[r²SCAN+rVV10] Fe(SCN)2 (C2/m): largest local spin moment inside an integration sphere = 3.22 μ_B; vs measured: ordered moment = 4.95 μB (for Fe, 10 K, neutron powder diffraction)
[DFT-r2SCAN] monoclinic Zn4Rh2Mg3 (C2/m): rhodium 4d density of states at the Fermi energy per eV per rhodium atom = 0.45, zinc 3d density of states at the Fermi energy per eV per zinc atom = 0.005